monoclinic CdBiS2Br (space group No. 12) was studied in DFT (PBE), where its lattice parameter along the a axis equals 13.25 Å, its unit-cell edge length b equals 4.064 Å and its unit cell dimension c equals 9.700 Å. Measurements on CdBiS2Br (C2/m) find a = 12.977 Å (293.15 K, X-ray diffraction, on the paper's own axes).
Within MACE-MPA-0 (machine-learned potential), the (10-10) surface of NiCoS2 (space group P-3m1) (11.6 Å film) is found to have a surface energy of 0.34 J/m2.
Within DFT (PBEsol), an O_N center (site 3 of 4) in orthorhombic Hf2NbCN2 (space group No. 25) (with 12.5% oxygen) is found to have a lattice parameter along the a axis of 3.180 Å, a unit-cell edge length b of 4.479 Å, a unit cell dimension c of 9.566 Å, a mean dopant–neighbour distance over the 6 closest atoms of 2.350 Å and a ΔV_atom/V_atom of 0.435 %.
A V_Te[0] center (next to 1 Bi and 2 Sb) in a sheet of Bi3SbSe2Te4 (20-site supercell) was studied in DFT (PBEsol), where its thickness d from the bottommost to the topmost atom equals 7.278 Å, its avg. 1NN radial relaxation around the defect (+ outward, − inward) equals -0.071 Å and its maximum displacement of a host atom from its unrelaxed position equals 0.216 Å.
orthorhombic ZrGaH3(001) (space group No. 63) (8.2 Å thick film) was studied in DFT (PBEsol), where its work function φ equals 4.40 eV.
A (10-10)-cut slab of zinc oxide (~11 Å thick, outermost Zn replaced by Cd) was studied in DFT (PBEsol), where its ionisation energy equals 5.13 eV.
monoclinic Pt5Pd3 (space group No. 10) was studied in DFT (PBE) (remark: doubtful), where its mean density of states in a window of roughly ±0.4 eV centred on E_F equals 1.488 states/eV per atom.
A Sn_In center in rhombohedral InSbNi2O6 (space group No. 146) (on 1 of 4 sublattice sites) was studied in DFT (PBEsol), where its lattice parameter along the a axis equals 5.215 Å, its unit cell dimension c equals 14.00 Å, its mean dopant–neighbour distance over the 6 closest atoms equals 2.133 Å and its ΔV_atom/V_atom equals 0.570 %.
rhombohedral SrLi4CTe(11-20) (space group No. 160) (4.3 Å thick film) was studied in DFT (PBE) (remark: doubtful: the cells may differ in a second way, such as a distortion that only some of them made, so their differences needn't come from the stated change), where its calculated lowest direct band-gap energy E_dir equals 0.438 eV.
monoclinic CaH4CdO4 (space group No. 10) was studied in PBE+D3(BJ), where its mean atomic volume equals 10.3 Å³/atom.
Within GW (G0W0@PBEsol), ScIn2AlO6 (space group R3) is found to have a calculated band-gap energy of 4.10 eV.
A two-dimensional structure of monoclinic ZrSn2S6 (space group No. 12) (1-layer slab) was studied in HSE06@PBE, where its calculated band-gap energy equals 1.94 eV.
Within r2SCAN meta-GGA, Ta substituting for Ti (site 3 of 3) in HfTi3Si3Ge (space group Pm) (1 in 12) is found to have a lattice parameter along the a axis of 5.083 Å, a unit-cell edge length b of 3.694 Å, a unit cell dimension c of 6.655 Å, a mean dopant–neighbour distance over the 7 closest atoms of 2.697 Å and a ΔV_atom/V_atom of 0.012 %.
Within HSEsol, vacancy-ordered double perovskite Rb2ZrCl6 (space group Fm-3m) is found to have a calculated band-gap energy of 4.86 eV.
Within DFT (PBE), rhombohedral SiTiN2 (space group No. 166) is found to have a heat of formation of -0.93 eV per atom.
Within DFT (PBEsol), a (0001)-cut slab of niobium disilicide (≈9-Å-thick layer) is found to have a lattice parameter along the a axis of 4.769 Å, a unit-cell edge length b of 8.260 Å, a mean nearest-neighbor separation of 2.563 Å and a thickness d from the bottommost to the topmost atom of 6.600 Å.
Within HSE06@PBE, a neutral Tl-on-Ga antisite in a sheet of TlGaSSe (36-atom cell) is found to have a calculated largest E_g near the Fermi energy of 1.295 eV and a calculated energy gap between occupied and unoccupied states of 1.295 eV.
Within DFT (PBE), ScTaNb2Re2 (space group Imm2) is found to have a mean density of states in a window of roughly ±0.4 eV centred on E_F of 0.545 states/eV per atom.
A two-dimensional structure of beta-H2CdO2 (2 layers thick) was studied in HSE06@PBE, where its ionisation energy equals 5.67 eV.
A V_Ga[0] center (site 5 of 5) in monoclinic Ga5AlP6 (space group No. 6) (24-site supercell) was studied in DFT (PBEsol), where its avg. 1NN radial relaxation around the defect (+ outward, − inward) equals -0.114 Å and its maximum displacement of a host atom from its unrelaxed position equals 0.163 Å.
Within DFT-LDA, the (110) surface of CoAgCu (space group I4mm) (9.2 Å film) is found to have a surface energy of 1.75 J/m2.
Within r2SCAN+SOC, trigonal HfTi2N3(10-10) (space group No. 164) (7.9 Å thick film) is found to have a work function φ of 4.10 eV.
Within PET-OMat-S (machine-learned potential), a Ni_Pd center in fcc palladium (on 1 of 27 sublattice sites) is found to have a substitution energy E_sub of 0.11 eV.
orthorhombic IrPtGeSi (space group No. 31) was studied in r2SCAN meta-GGA, where its mean atomic volume equals 15.3 Å³/atom.
Within DFT (PBEsol), monoclinic SrZn2N2(110) (space group No. 10) (5.1 Å thick film) is found to have a mean nearest-neighbor separation of 2.033 Å, a film thickness t from the outermost nuclear positions of 2.983 Å and a minimum distance between any two atoms of 1.860 Å.
beta-cristobalite silica(110) (space group No. 122) (7.1 Å thick film) was studied in DFT (PBEsol), where its ionisation energy equals 8.12 eV. Experimentally, SiO2 (amorphous) has an ionisation energy of 9.4 eV.
The (010) surface of Ga3AlAs3Sb (space group Cm) (4.1 Å film) was studied in DFT (PBEsol), where its ionisation energy equals 5.23 eV.
A Ge_i[0] center in orthorhombic Si6C5Ge (space group No. 25) (48-site supercell) was studied in DFT (PBEsol), where its mean density of states in a window of roughly ±0.4 eV centred on E_F equals 0.103 states/eV per atom.
Within HSE06@PBE, the (11-20) surface of CsRbH2 (space group R-3m) (4.4 Å film) is found to have a calculated band-gap energy of 3.19 eV.
Within PBEsol+D3, Zn substituting for Ga in a sheet of InGaTe2 (1 in 9) is found to have a work function φ of 5.05 eV.
A Zn_Cu center in delafossite LaCuO2 (space group No. 166) (with 25% zinc) was studied in DFT (PBE), where its lattice parameter along the a axis equals 3.871 Å, its unit cell dimension c equals 17.20 Å, its mean dopant–neighbour distance over the 2 closest atoms equals 1.874 Å and its ΔV_atom/V_atom equals 1.200 %.
Within DFT (PBEsol), monoclinic ScInTa2O8 (space group No. 8) (remark: doubtful) is found to have a CBM effective mass of 1.25 m_0.